Simulation summary

monoclinic Cr3K2CsTe6 [C2/m, #12], AFM, alternating (001) planes | hybrid DFT (HSE06) | calculated energy band gap: 0.9 eV
CoCN2 [P63/mmc] | DFT (PBEsol) | calculated energy band gap: 0.0 eV
MnPdSeS3 [Cm], +0.8% uniaxial strain along [010] | M06-SX | calculated energy band gap: 0.0 eV
tetragonal VZnCu2S4 [I-42m, #121], at the lattice parameters of Cu2ZnSnS4 | PBEsol+DMFT | calculated energy band gap: 0.0 eV
monoclinic WSnO5 [C2, #5], +2% axial strain in the [010] direction | hybrid DFT (HSE06) | calculated energy band gap: 3.8 eV
Rh2ZnPdBi8 [Fmmm] | hybrid DFT (HSE06) | calculated energy band gap: 0.0 eV
In5Ga3Se8 [P3m1], +2% uniaxial strain along [11-20], other dimensions held | LAK | calculated energy band gap: 1.1 eV
orthorhombic Sn4S3Se [Amm2, #38], at a pressure of 1.5 GPa | r2SCAN+rVV10 | calculated energy band gap: 0.2 eV; vs experimental value: SnS0.75Se0.25 (alloy, orthorhombic, Pnma): smallest direct gap = 1.2 eV (film, UV-Vis transmission)
SnBr2 [P-3m1], on the lattice of GeBr2 | DFT (LDA) | calculated energy band gap: 1.5 eV; vs experimental value: unstrained SnBr2 (Pnma): band gap = 3.4 eV
rhombohedral Bi2Se3 [R-3m] | B3PW91 | calculated energy band gap: 1.3 eV; vs experimental value: band gap = 0.27 eV (tetradymite, 298 K)
tetragonal Ga2Au2Sr [P4/nmm, #129], at a pressure of 3 GPa | hybrid DFT (HSE06) | calculated energy band gap: 0.0 eV
Ge [P43212], +1% biaxial strain in the (001) plane | hybrid DFT (HSE06) | calculated energy band gap: 0.9 eV
Hf2ZrSiC4 [P3m1], P3m1 order with 40% unlike pairs | hybrid DFT (HSE06) | calculated energy band gap: 1.8 eV
monoclinic Sr6AsP2At3 [C2/m, #12], ordered, space group C2/m, 33% unlike pairs | hybrid DFT (HSE06) | calculated energy band gap: 2.3 eV
monoclinic S [C2/m, #12], at a pressure of 4 GPa | QSGW | calculated energy band gap: 0.8 eV; vs experimental value: S (Fddd) at ambient pressure: band gap = 2.65 eV (298 K)
15R-ZnS, +0.75% axial strain in the [0001] direction | hybrid DFT (HSE06) | calculated energy band gap: 3.3 eV; vs experimental value: unstrained ZnS (β, zincblende, F-43m): band gap = 3.84 eV
Ba4HfSn2RuO12 [R-3m] | HSEsol | calculated energy band gap: 2.2 eV
rhombohedral CdCu2Pd4Y [R-3m, #166] | hybrid DFT (HSE06) | calculated energy band gap: 0.0 eV
orthorhombic Pt5IrMo2 [Amm2, #38], ε_biax = +1% in the (001) plane | DFT (LDA) | calculated energy band gap: 0.0 eV
trigonal SnFe5 [P-3m1, #164] | v2-sregTM | calculated energy band gap: 0.0 eV
monoclinic VHfSe3Te [Pm, #6] | PBEsol+DMFT | calculated energy band gap: 0.0 eV
orthorhombic PtFeTa3 [Cmme, #67], at the lattice parameters of Ta3FeNi | hybrid DFT (HSE06) | calculated energy band gap: 0.0 eV
monoclinic WMoZrO8 [Cm, #8], at a pressure of 3 GPa | hybrid DFT (HSE06) | calculated energy band gap: 4.5 eV
monoclinic AuPTe [Cm, #8], +2.4% axial strain in the [010] direction | hybrid DFT (HSE06) | calculated energy band gap: 0.0 eV
rhombohedral Ga2B2P3Sb [R3m, #160], ε_biax = +3% in the (0001) plane | TPSSh | calculated energy band gap: 0.9 eV
orthorhombic SnHgAg2S2Te2 [Fmm2, #42] | TASK | calculated energy band gap: 0.3 eV
orthorhombic Pt2Mo [Immm, #71], (010) biaxial strain, ε∥ = +2%, ε⊥ = 0 | hybrid DFT (HSE06) | calculated energy band gap: 0.0 eV
orthorhombic Al2GaInSb4 [P222, #16], +1.12% shear deformation between [010] and [100] | hybrid DFT (HSE06) | calculated energy band gap: 0.0 eV
tetragonal InCuMg2S4 [I-42m, #121] | hybrid DFT (HSE06) | calculated energy band gap: 2.5 eV
monoclinic SnCa4GeTe6 [C2/m, #12] | hybrid DFT (HSE06) | calculated energy band gap: 1.5 eV
monoclinic Cu2Au8Mn [C2/m, #12], ε_biax = +0.75% in the (100) plane | hybrid DFT (HSE06) | calculated energy band gap: 0.0 eV
rhombohedral TlOsBr6 [R-3m, #166], at the lattice parameters of OsTlCl6 | GW (G₀W₀@r2SCAN) | calculated energy band gap: 1.0 eV